Simulation summary

| compound | space group | functional | remark | bulk elastic modulus [GPa] | lab value |
|---|---|---|---|---|---|
| Al2Au3PdZr2 | #156 | EAM (force field) | - | 99 | - |
| zincblende cadmium(II) selenide | - | PET-OMAD-S (machine-learned potential) | - | 51 | CdSe (wurtzite, P63mc): bulk modulus 53 GPa |
| Fe3NiCo2 | Cmmm | PET-OMat-S (machine-learned potential) | - | 171 | - |
| As2MgO4 | #12 | DFT-PBEsol | - | 30 | - |
| MoPtZn | #99 | PET-OMAD-S (machine-learned potential) | - | 188 | - |
| Al2GaN4Sc | #65 | PET-OMat-S (machine-learned potential) | - | 228 | - |
| CaZnVO4 | Imma | PET-OMat-S (machine-learned potential) | - | 76 | - |
| LaRu | Pm-3m | DFT-HSE06 | - | 98 | - |
| In4P3Sb | Pmm2 | DFT (LDA) | - | 63 | - |
| BaP2RhRu | #119 | SevenNet-l3i5 (machine-learned potential) | - | 83 | - |
| BaCaF2 | #166 | PET-MAD-S 1.6 (machine-learned potential) | - | 41 | - |
| Al4As2PSb | #82 | SevenNet-0+D3(BJ) (machine-learned potential) | - | 76 | - |
| Ba2InSr | #123 | rev-vdW-DF2 | - | 14 | - |
| Ca2LaO6Ru | #2 | SevenNet-l3i5+D3(BJ) (machine-learned potential) | not the ground state; doubtful | 132 | - |
| Al3Ga5Sb8 | #38 | PET-OMAD-S (machine-learned potential) | - | 48 | - |
| BrCoI3Zn | #1 | rVV10 | - | 11 | - |
| GaPd8 | #139 | PET-MAD-S 1.6 (machine-learned potential) | - | 168 | - |
| Al2Br8CdZn | #1 | rVV10 | - | 13 | - |
| InAl2P2Bi | I-4m2 | PET-OMat-S (machine-learned potential) | - | 56 | - |
| CaOS3Y2 | #8 | SevenNet-0 (machine-learned potential) | - | 58 | - |
| Ca2MgS3 | #164 | DFT-r2SCAN | - | 67 | - |
| Hg2SeTe2Zn | #119 | PBEsol+D3 | - | 52 | - |
| In3NbTe2 | #139 | MACE-MPA-0 (machine-learned potential) | doubtful: it relaxed to a cell whose proportions differ from the given one's by over 8% | 39 | - |
| CaEuLa2Mg2 | #139 | DFT-PBEsol | - | 26 | - |
| MoRu2Ti3 | #123 | DFT-PBEsol | - | 217 | - |
| full-Heusler GeLiPd2 | - | DFT-PBEsol | - | 142 | - |
| GeLa4O4Pb3 | #107 | DFT-PBEsol | - | 64 | - |
| LaHgPO | P4/nmm | DFT-PBEsol | - | 76 | - |
| Mg5S2Se3 | #44 | DFT-PBEsol | - | 51 | - |
| Sc2InN3 | P2/m | DFT-r2SCAN | - | 203 | - |
| Cd2O8Zr3 | #12 | SevenNet-0 (machine-learned potential) | - | 101 | - |
| C2MoV2 | #166 | PET-MAD-S 1.6 (machine-learned potential) | - | 245 | - |